Simulation summary

When stibnite antimony trisulfide is calculated with r²SCAN, the volume is 26.0 Å³ per atom. When Sb2S3 (Pnma) is measured, the volume is 24.33 Å³/atom (225 K, diffraction).
We ran r²SCAN, at 300 K with vibrations on alpha-manganese sulfide (Fm3̄m) and found that its volume is 17.5 Å³ per atom. In experiments on it, the volume is 17.82 Å³/atom (diffraction).
When cubic Sc2O3 (Ia-3) is calculated with r²SCAN+D3, the volume is 11.8 Å³ per atom. In the lab, it shows a volume of 11.92 Å³/atom (diffraction).
When HgGdCsSe₃ (Cmcm) is calculated with r²SCAN, the volume is 32.5 Å³ per atom. As measured, it has a volume of 30.58 Å³/atom (153 K, diffraction).
When bismuth oxyselenide (I4/mmm) is calculated with r²SCAN+rVV10, the volume is 18.3 Å³ per atom. When it is measured, the volume is 18.49 Å³/atom (diffraction).
We ran r²SCAN0 on LiYF4 (I41/a) and found that its volume is 11.7 Å³ per atom. Measurements on it find a volume of 11.93 Å³/atom (diffraction).
We ran r²SCAN on nickel oxide (Fm3̄m) and found that its volume is 9.0 Å³ per atom. In the lab, NiO (Fm-3m) shows a volume of 9.12 Å³/atom (diffraction).
We ran r²SCAN+D4 on Fe2As (P4/nmm) and found that its volume is 13.8 Å³ per atom. In the lab, it shows a volume of 13.10 Å³/atom (diffraction).
We ran rVV10 on antifluorite lithium selenide and found that its volume is 18.1 Å³ per atom. Experiment gives it a volume of 18.05 Å³/atom (diffraction).
When C15 Co₂Zr (Fd3̄m) is calculated with PET-OMATPES (a learned potential that was trained on r²SCAN), at its own relaxed structure and not DFT's, the volume is 14.0 Å³ per atom. As measured, it has a volume of 13.89 Å³/atom (diffraction).
When LaB6 (Pm-3m) is calculated with r²SCAN, the volume is 10.2 Å³ per atom. Measurements on it find a volume of 10.26 Å³/atom (diffraction).
We ran PET-OMATPES (a learned potential that was trained on r²SCAN), at its own relaxed structure and not DFT's on potassium tungstate (C2/m) and found that its volume is 18.3 Å³ per atom. As measured, it has a volume of 18.36 Å³/atom (diffraction).